Calculated properties

Sc$_{2}$Pt$_{2}$BiSb (space group P$\bar{4}$m2, no. 115) / HSE06 / theoretical VBM–CBM gap: 0.52 eV
CrMoSe$_{2}$S$_{2}$ (space group P$\bar{6}$m2, no. 187) / HSE06 / theoretical VBM–CBM gap: 0.22 eV
K2Cd2Te3 (space group C2/c) / HSE06 / theoretical VBM–CBM gap: 2.02 eV [experiment: K2Cd2Te3 (P21/c): band gap 1.93 eV (optical)]
Ag$_{9}$Si$_{2}$O$_{8}$(NO$_{3}$) (space group P1, no. 1) / HSE06 / theoretical VBM–CBM gap: 1.53 eV
Lu$_{2}$IBr$_{5}$ (space group Fdd2, no. 43) / HSE06 / theoretical VBM–CBM gap: 4.81 eV
TiSe (space group P6$_{3}$mc, no. 186) / HSE06 / theoretical VBM–CBM gap: 1.03 eV
CuCdAl3Sb2Te3 (space group Imm2) / HSE06 / theoretical VBM–CBM gap: 0.97 eV
SrBiScHfO6 (space group Pc) / DD-RSH-CAM with spin-orbit coupling / theoretical VBM–CBM gap: 4.47 eV
Ca$_{5}$V$_{3}$O$_{13}$ (space group P6$_{3}$/m, no. 176) / HSE06 / theoretical VBM–CBM gap: 3.43 eV
Rb6SiH3I5 (space group P3m1) / HSE06 / theoretical VBM–CBM gap: 3.98 eV
SrCdSnGeO$_{6}$ (space group R3, no. 146) / HSE06 / theoretical VBM–CBM gap: 3.62 eV
Na2PdC2 (space group P-3m1) / TASK / theoretical VBM–CBM gap: 1.54 eV [experiment: smallest direct gap 2.09 eV (powder, diffuse reflectance)]